Simulation summary

When monoclinic Ba4Cu2O7 (#14) is calculated with DFT-r2SCAN, the mean phonon frequency (Ba) is 110 cm-1, the mean phonon frequency (Cu) is 255 cm-1 and the mean phonon frequency (O) is 346 cm-1.
We ran r2SCAN+U on hexagonal indium manganite (#185) (remark: without LO-TO splitting) and found that its top optical phonon is 731 cm⁻¹. When it is measured, the highest zone-centre phonon is 680 cm⁻¹ (hexagonal ferroelectric P6_3cm, 10 K, polarised Raman spectroscopy).